With PET-MAD-S 1.6 (machine-learned potential), we obtain for hexagonal Al1 C4 Ru1 Zr6 (P-6m2, No. 187) a volume of 15.4 Å³ per atom. With HSE06, we obtain for orthorhombic Bi3 O4 Se2 Y1 (Amm2, No. 38) a calculated smallest direct gap of 2.583 eV. Experimentally, NaBr (Fm-3m) has a highest zone-centre phonon of 135 cm⁻¹ (film, far-infrared transmission). With PBEsol, we obtain for NaCl-type NaBr (pressure: 1.5 GPa) (remark: without LO-TO splitting) a top optical phonon of 158 cm⁻¹. With PBEsol, we obtain for Y3CuZn3Si2 (P-62m) an elastic constant C33 of 169.4 GPa, an elastic constant C44 of 92.60 GPa, a Poisson's ratio (Hill average) of 0.228, a longitudinal speed of sound in a polycrystal of 5.500 km/s, a transverse speed of sound in a polycrystal of 3.267 km/s and an elastic Debye temperature of 410.1 K. Calculations on Ca2CdZnTe2Se2 (Pmm2) with r2SCAN yield a lowest optical phonon at the zone centre (negative if imaginary) of 29.46 cm⁻¹, a mean electronic relative permittivity of 5.288 and a long-wavelength refractive index (mean over directions) of 2.300. Calculations on trigonal Ag1 F6 Ga1 In2 (P-3m1, No. 164) with PET-MAD-S 1.6 (machine-learned potential) yield a lowest optical phonon at the zone centre (negative if imaginary) of 26.63 cm⁻¹. With PET-MAD-S 1.6 (machine-learned potential), we obtain for VNb2 (Cmmm) a lowest optical phonon at the zone centre (negative if imaginary) of 109.2 cm⁻¹. With MACE-MPA-0 (machine-learned potential), we obtain for Ti4TaCu3 (P4/mmm) a lowest optical phonon at the zone centre (negative if imaginary) of 56.07 cm⁻¹. Calculations on trigonal Ca1 Cu2 Sc1 Sn2 (P-3m1, No. 164) with r2SCAN yield a volume of 21.2 Å³ per atom. Calculations on SrSnTeO6 (P312) with HSE06 yield an energy of formation of -1.81 eV per atom. With LDA, we obtain for α-SnS (Pnma) (remark: without LO-TO splitting) a top optical phonon of 278 cm⁻¹. With PET-OMAD-S (machine-learned potential), we obtain for In3SbS2 (Fmmm) a volume of 23.9 Å³ per atom. With MACE-MPA-0 (machine-learned potential), we obtain for hexagonal ordered In0.5Al0.5Ag3 (P-6m2, No. 187) (remark: without LO-TO splitting) a top optical phonon of 173 cm⁻¹. With HSE06, we obtain for rhombohedral Hg3 Mg3 Se7 Zn1 (R3, No. 146) an energy of formation of -0.86 eV per atom. Calculations on tetragonal Co4 Ni1 Pd1 Y6 (I4/mmm, No. 139) (under uniaxial strain of +2.4% in the [100] direction) with r2SCAN yield a volume of 20.0 Å³ per atom. With HSE06+D3(BJ), we obtain for monoclinic Bi1 S2 (C2/m, No. 12) a volume of 22.5 Å³ per atom.